DFT results

A 2D sheet of Bi2Sb2SeTe5 [Cm] (thickness of 2 layers) was studied in HSE06 (remark: doubtful), where its IP equals 4.99 eV. The (100) surface plane of KLaTiO4 [P4/nmm] (film thickness 7.6 Å) was studied in LDA, where its IP equals 4.88 eV. Within LDA, MoS2 [Cm] is found to have a mean atomic volume of 16.8 A^3/atom. When MoS2 (R3m) is measured, the volume is 17.61 Å³/atom (diffraction). A 2D sheet of 2H-WTe2 (thickness of 2 layers) was studied in vdW-DF-cx, where its CBM depth below vacuum equals 3.77 eV.